Computed values

According to PBE+D3, Al12As9Sb2P (space group Pm) (remark: doubtful: it includes the strain energy of another functional's geometry) has a ΔH_mix relative to Al4As3Sb (Pmm2) and Al4As3P (Pmm2) of 4.237 meV/atom.

At the GGA-PBE level, the (0001) face of rhombohedral Ni3S2 (film 9.5 angstroms in thickness) shows a density of states within about 0.2 eV of the Fermi energy of 0.942 states/eV per atom.

According to WC, the (001) face of MoSi6W2 (space group C2/m) (film 4.5 angstroms in thickness) has a density of states within about 0.2 eV of the Fermi energy of 0.557 states/eV per atom.

According to PBE+U, ordered Al0.5In0.5GaZnO4 (space group C2/m) has a bulk modulus B of 160 GPa.

At the GGA-PBE level, Rh2O3(II)-type In2O3 shows a unit-cell edge length a of 8.068 Å, a lattice parameter b of 5.575 Å, a c-axis lattice parameter of 5.666 Å, a crystallographic density Dx of 7.236 g/cc, a mean nearest-neighbour (NN) spacing of 2.163 Å and a shortest interatomic distance of 2.157 Å. When In2O3 (Pbcn) is measured, a = 7.929, b = 5.482, c = 5.59 Å (powder, on the paper's own axes). When In2O3 (cubic, Ia-3) is measured, the density is 7.18 g/cm³ (298 K).

At the DFT-LDA level, the (010) surface of ZrTi5N6 (space group C2/m) (13.7 Å film) shows a vacuum work function of 3.6 eV.

According to GGA-PBEsol, the (11-20) face of C2NbSi (space group P63mc) (film 8.0 angstroms in thickness) has a mean nearest-neighbour (NN) spacing of 1.902 Å, a slab thickness d between the centres of the outermost atoms of 6.584 Å and a shortest interatomic distance of 1.811 Å.

At the PBE+D3(BJ) level, the (10-10) face of wurtzite AlN (space group P63mc) (film 5.4 angstroms in thickness) (remark: doubtful: it includes the strain energy of another functional's geometry) shows a surface energy γ of 2.4 J m-2.